At the GFN1-xTB (tight binding) level, SnCSi6 (R3m) (remark: without LO-TO splitting) shows a highest phonon wavenumber at q = 0 (without LO–TO splitting) of 501 1/cm.

According to SevenNet-0 (machine-learned potential), CoNi$_2$Sn$_6$ (I4/mmm) (remark: without LO-TO splitting) has a highest phonon wavenumber at q = 0 (without LO–TO splitting) of 148 1/cm.

At the DFT (PBE) level, zinc germanium nitride (R3m) ((0001) in-plane biaxial strain of +1.6%, no out-of-plane cell relaxation) (remark: without LO-TO splitting) shows a highest phonon wavenumber at q = 0 (without LO–TO splitting) of 704 1/cm. When unstrained ZnGeN2 (Pna21) is measured, the highest zone-centre phonon is 785.9 cm⁻¹ (single crystal, polarized micro-Raman).

According to PET-OMAD-S (machine-learned potential), CuAu-ordered GaInP$_2$ (P-4m2) (remark: without LO-TO splitting) has a highest phonon wavenumber at q = 0 (without LO–TO splitting) of 330 1/cm. As measured, GaInP2 (alloy, F-43m) has a highest zone-centre phonon of 372 cm⁻¹ (infrared transmission).

According to DFT (PBEsol), HfZr3O8 (C222) (remark: without LO-TO splitting) has a highest phonon wavenumber at q = 0 (without LO–TO splitting) of 791 1/cm.

According to PET-MAD-S 1.6 (machine-learned potential), GeN$_4$Sn$_2$ (Pm) (remark: without LO-TO splitting) has a highest phonon wavenumber at q = 0 (without LO–TO splitting) of 843 1/cm.

According to r2SCAN meta-GGA, 2H-cuprous aluminate ((0001) in-plane biaxial strain of +2.4%, no out-of-plane cell relaxation) (remark: without LO-TO splitting) has a highest phonon wavenumber at q = 0 (without LO–TO splitting) of 826 1/cm. Experiment gives unstrained CuAlO2 (rhombohedral delafossite, R-3m) a highest zone-centre phonon of 767.2 cm⁻¹ (Raman spectroscopy).

At the DFT (PBEsol) level, Cd$_3$Mg$_3$SSe$_5$ (P3m1) (remark: without LO-TO splitting) shows a highest phonon wavenumber at q = 0 (without LO–TO splitting) of 359 1/cm.

At the MACE-MPA-0 (machine-learned potential) level, LiScO2 (P41212) (remark: without LO-TO splitting) shows a highest phonon wavenumber at q = 0 (without LO–TO splitting) of 619 1/cm.

At the DFT (PBEsol) level, c-sodium thioantimonate (-1% strain applied along the [111] axis) (remark: without LO-TO splitting) shows a highest phonon wavenumber at q = 0 (without LO–TO splitting) of 372 1/cm.

According to DFT (PBE), aluminium niobate (P-4m2) (pressure: 10 GPa) (remark: without LO-TO splitting) has a highest phonon wavenumber at q = 0 (without LO–TO splitting) of 754 1/cm.

According to r2SCAN meta-GGA, titanium monosilicide (Cmmm) (remark: without LO-TO splitting) has a highest phonon wavenumber at q = 0 (without LO–TO splitting) of 368 1/cm.